Simulation summary

AlInSc2N4 [P3m1] was studied in PET-OMAD-S (machine-learned potential), where its mean atomic volume equals 13.5 A^3/atom.
Within DFT (LDA), Ge6SiC [R3m] (-0.5% [0001] uniaxial strain) is found to have a D(E) averaged from about 0.2 eV below to about 0.2 eV above EF of 0.062 states/eV per atom, an E(ε) − E(0) of 0.291 meV/atom and a σ (uniaxial, tension positive) of -0.988 GPa.
Ir4Ru [R-3m] was studied in OFR2, where its D(E) averaged from about 0.2 eV below to about 0.2 eV above EF equals 0.908 states/eV per atom.
Within DFT (r2SCAN), TiSc2Te4 [Cmmm] is found to have a D_calc of 5.492 g/cc, a mean distance to the closest neighbouring atom of 2.885 Å, a cell parameter a of 8.347 Å, a lattice constant b of 11.51 Å, a c lattice constant of 4.080 Å and an average of the 6 shortest interatomic distances from the Ti site of 2.885 Å.
Within PET-OMat-S (machine-learned potential), In4P2AsSb [R3m] is found to have a Voigt–Reuss–Hill shear modulus of 23.76 GPa, an E_VRH of 61.02 GPa, an elastic constant C11 of 80.39 GPa, an elastic constant C12 of 29.93 GPa, an elastic constant C13 of 27.63 GPa and an elastic constant C33 of 93.17 GPa.
InYSe3 [P21/m] was studied in DFT (PBEsol), where its mean atomic volume equals 29.4 A^3/atom.
rock-salt scandium monosulphide [Fm-3m] was studied in DFT (PBEsol), where its bulk elastic modulus equals 111 GPa.
Mg2Ti2Pd [I4/mmm] was studied in DFT (PBEsol), where its mean atomic volume equals 17.7 A^3/atom.
Within hybrid DFT (HSE06), In2V5Nb [I4/mmm] is found to have a mean atomic volume of 15.6 A^3/atom.
Within hybrid DFT (HSE06), Cd4S2SeTe [I-42m] is found to have a calculated Eg of 1.57 eV.
Zr2TiMnAl3 [P6mm] was studied in LDA+SOC, where its D(E) averaged from about 0.4 eV below to about 0.4 eV above EF equals 0.854 states/eV per atom, its max. atomic spin moment ms equals 2.047 Bohr magnetons and its magnitude of the largest atomic orbital magnetic moment equals 0.008 Bohr magnetons.
Sr2AuO4 [I4/mmm] was studied in PBEsol+D3(BJ), where its D(E) averaged from about 0.2 eV below to about 0.2 eV above EF equals 0.078 states/eV per atom.
CaSr2O3 [P-3m1] ((0001) in-plane biaxial strain of +1%, no out-of-plane cell relaxation) was studied in M06, where its calculated Eg equals 5.57 eV.
Sr3PbTe4 [Pmmm] was studied in rev-vdW-DF2, where its conduction-band effective mass equals 0.17 mₑ.
Within DFT (PBEsol), GaAl3As2Bi2 [Cm] is found to have a Voigt–Reuss–Hill shear modulus of 27.51 GPa, an E_VRH of 70.50 GPa, a highest Gamma-point phonon wavenumber of the calculated cell of 342.3 1/cm, a Poisson's ratio (Voigt–Reuss–Hill average) of 0.281, a longitudinal wave velocity of the polycrystalline aggregate of 4.051 km/s and a S-wave velocity of the polycrystalline material of 2.235 km/s.
SnAl2ZnN4 [Pm] was studied in AFQMC, where its crystal binding energy relative to isolated atoms equals 4.727 eV atom⁻¹.
Within BLYP, A15 V3Au [Pm-3n] is found to have a mean atomic volume of 15.1 A^3/atom. Measurements on V3Au (Pm-3m) find a volume of 15.57 Å³/atom (diffraction).
Within rVV10, B2ClBr5 [Pm] is found to have a conduction-band effective mass of 1.67 mₑ.
Within OFR2, ScGeSe3 [Cmc21] ((010) biaxial strain, ε = +0.5%) is found to have a D(E) averaged from about 0.2 eV below to about 0.2 eV above EF of 0.261 states/eV per atom.
CoNb3 [Fm-3m] was studied in DFT (PBEsol), where its softest optical mode frequency at q = 0 (negative if unstable) equals 180.7 1/cm.
Within hybrid DFT (HSE06), AlCu [Cmme] (lattice parameters set to AgAl values) (remark: doubtful) is found to have a D(E) averaged from about 0.2 eV below to about 0.2 eV above EF of 0.275 states/eV per atom.
Ga3InTe2S2 [P3m1] (under 1.5 GPa) was studied in rVV10, where its calculated Eg equals 0.00 eV.
2H-copper(I) aluminate [P63/mmc] ((11-20) biaxial strain, ε = -2%) was studied in DFT (r2SCAN), where its softest optical mode frequency at q = 0 (negative if unstable) equals 62.50 1/cm, its average lattice thermal conductivity at 300 K equals 69.62 W/m·K, its κL perpendicular to c at 300 K equals 64.07 W/m·K, its phonon thermal conductivity along the c-axis at 300 K equals 80.72 W/m·K and its mean phonon thermal conductivity κph at 300 K, excluding phonon-isotope scattering equals 70.78 W/m·K. When unstrained CuAlO2 (delafossite, R-3m) is measured, the thermal conductivity is 3.5 W/(m K) (298 K).
Within BEEF-vdW, TaRuRhNi [Pmmm] is found to have an E_f of -0.38 eV atom⁻¹.
TiVSi2C4 [P3m1] (lattice parameters set to WTiSi2C4 values) was studied in DFT (r2SCAN), where its mean distance to the closest neighbouring atom equals 1.932 Å and its average of the 4 shortest interatomic distances from the V site equals 1.969 Å.
Within DFT (PBEsol), Zn2GeSiAs4 [I-4] (remark: doubtful) is found to have a static k value of 16.3.
Bi2MgSr2 [Cmc21] was studied in r²SCAN+D3(BJ), where its calculated minimum direct energy gap equals 0.992 eV.
Within DFT (LDA), Au3Pd [Pmm2] is found to have a calculated Eg of 0.00 eV.
HfTa2C2 [Immm] was studied in PET-OMAD-S (machine-learned potential), where its softest optical mode frequency at q = 0 (negative if unstable) equals 140.9 1/cm.
AuNaC2 [C2/m] was studied in DFT (PBEsol), where its calculated Eg equals 0.93 eV.
Within mTASK, Cd2KCsAs2 [P4mm] (remark: doubtful) is found to have a conduction-band effective mass of 0.23 mₑ.
WMoNi2Ge4Si4 [C222] was studied in PET-OMat-S (machine-learned potential), where its softest optical mode frequency at q = 0 (negative if unstable) equals -126.0 1/cm.